Mn3Co4Ge (I4/mmm) | DFT (r2SCAN) | theoretical band gap 0.0 eV
GaV3O9 (C2/c) | GW (G₀W₀@HSE06) | theoretical band gap 4.9 eV
Ba6Ca7H26 (C2/m) | DFT (r2SCAN) | theoretical band gap 2.8 eV
LiSrRhF6 (P312) | hybrid DFT (HSE06) | theoretical band gap 4.7 eV
Be4Te3Se (P-4m2) | hybrid DFT (HSE06) | theoretical band gap 2.6 eV
Mg6Fe23 (Fm-3m) | DFT (r2SCAN) | theoretical band gap 0.0 eV
Ca3Sn2O7 (Cmcm) | hybrid DFT (HSE06) | theoretical band gap 4.2 eV
Li2PbSiO4 (I-42m) | hybrid DFT (HSE06) | theoretical band gap 4.4 eV
Al3BN4 (Cm) | hybrid DFT (HSE06) | theoretical band gap 5.3 eV
EuGe2-type CaSi2 | DFT (r2SCAN) | theoretical band gap 0.0 eV [experiment: CaSi2 (6-layer polytype, R-3m): band gap 0 eV (metallic, no gap)]
Sr2La2MgMnO8 (Pmm2) | hybrid DFT (HSE06) | theoretical band gap 3.8 eV
HoS (Fm-3m) | r2SCAN+rVV10 (remark: 4f levels left out) | theoretical band gap 0.0 eV